[DFT (PBEsol)] cubic Ag2O in Pn-3m, -1.6% biaxial strain in the (110) plane: energy difference ΔE with respect to the unstrained lattice = -0.313 meV per atom, average of the two in-plane principal stresses (tension taken as positive) = 0.141 GPa
[PET-MAD-S 1.6+D3(BJ) (machine-learned potential)] MgBrI in No. 156, +1.6% [11-20] uniaxial strain: energy difference ΔE with respect to the unstrained lattice = 1.096 meV per atom, tension-positive uniaxial stress = 0.752 GPa
[DFT (PBEsol)] ZrO2 in P42/nmc, -1% biaxial strain in the (110) plane: energy difference ΔE with respect to the unstrained lattice = 3.312 meV per atom, average of the two in-plane principal stresses (tension taken as positive) = -4.436 GPa
[DFT (PBEsol)] Li2Ga2Se3S in No. 8, biaxially strained by +1% in the (001) plane: lattice parameter along the a axis = 13.52 angstrom, b-axis lattice constant = 3.967 angstrom, lattice parameter c = 6.730 angstrom, crystallographic density Dx = 3.951 g/cm3, average distance from each atom to its closest neighbor = 2.353 angstrom, shortest Ga–neighbor distance in the first coordination shell = 2.275 angstrom
[DFT-LDA] cubic Cs3Sb in Fm-3m: effective mass of electrons = 0.15 m0
[DFT-LDA] YCuSe2 in P21/c, +3% biaxial strain in the (100) plane: effective mass of electrons = 0.17 m0
[PBE0] AlGaO3 in R3c, +3.6% biaxial strain in the (0001) plane: computed Eg^dir = 5.946 eV; vs observed: AlGaO3 (alloy, R-3c): band gap = 6.45 eV (film, XPS energy-loss onset)
[DFT (PBEsol)] GaAlB2P4 in No. 25: cell volume per atom = 15.9 A^3/atom
[DFT (PBEsol)] Ti5Ga4 in No. 193, biaxially strained by -0.8% in the (0001) plane: computed bandgap = 0.00 eV
[GW (G0W0 from PBE)] B2AlP3 in No. 44: computed bandgap = 1.06 eV
[PET-OMAD-S (machine-learned potential)] Pb6SeTe5 in No. 10: formation energy = -0.39 eV atom⁻¹
[DFT (PBEsol)] HfGe2TiO8 in C2/m (remark: without LO-TO splitting): ω_max(Γ) = 798 cm-1
[DFT (PBE)] TaTiN2 in No. 44: mean density of states in a window of roughly ±0.2 eV centred on EF = 0.651 states/eV per atom, Voigt–Reuss–Hill shear modulus = 192.0 GPa, polycrystalline Young's modulus (Hill) = 472.1 GPa, polycrystalline Poisson's ratio ν (Hill average) = 0.230, polycrystalline P-wave velocity = 7.301 km s⁻¹, transverse sound velocity vt of the polycrystalline aggregate = 4.326 km s⁻¹
[DFT (PBE)] SiTeH2 in P4/mmm (remark: without LO-TO splitting): ω_max(Γ) = 1194 cm-1
[DFT (PBE)] Ni6MgAlC2 in No. 123: lattice parameter along the a axis = 3.791 angstrom, lattice parameter c = 7.608 angstrom, crystallographic density Dx = 6.492 g/cm3, average distance from each atom to its closest neighbor = 2.042 angstrom, shortest Al–neighbor distance in the first coordination shell = 2.583 angstrom, maximum first-shell Al–neighbour separation r_max = 2.681 angstrom
[PBE0@PBE] Cd2InGaAl2O8 in No. 6: computed Eg^dir = 3.188 eV